When Rb2CuHgBr6 in P-1 is calculated with r²SCAN+rVV10, the magnetic moment is 0.0 μB per atom.
When Zn2GeS4 in I-4, tetragonal is calculated with r²SCAN, the magnetic moment is 0.0 μB per atom.
We ran r²SCAN on Rb2SnTa2O7 in Fmm2, orthorhombic and found that its magnetic moment is 0.0 μB per atom.
When Nd(OH)3·H2O in P2_1/m, monoclinic is calculated with r²SCAN (remark: 4f moments left out), the magnetic moment is 0.0 μB per atom.
We ran r²SCAN on KYMn2O6 in Pmc21 and found that its magnetic moment is 0.0 μB per atom.
When Y2MgFeO6 in P2_1/c, monoclinic is calculated with PBE, the magnetic moment is 0.2 μB per atom.
When Ca2Mn2SbAs3 in Imm2, orthorhombic is calculated with r²SCAN+rVV10, the magnetic moment is 0.0 μB per atom.
When CsLiMoP2 in I-4m2 is calculated with HSE06, the magnetic moment is 0.3 μB per atom.
We ran r²SCAN on La3Ir9Pb2B4 in P6/mmm and found that its magnetic moment is 0.0 μB per atom.
When RbNi(SO4)2 in P-3, trigonal is calculated with r²SCAN+U, the magnetic moment is 0.0 μB per atom.
When Ba2MgMoO6 in Fm-3m is calculated with HSE06, the magnetic moment is 0.0 μB per atom.
We ran r²SCAN+rVV10 on cubic BaFeO3 in Pm-3m, cubic and found that its magnetic moment is 0.8 μB per atom. Measurements on it find a saturation moment per atom of 0.7 μB (cubic perovskite, powder, in a saturating field, magnetisation).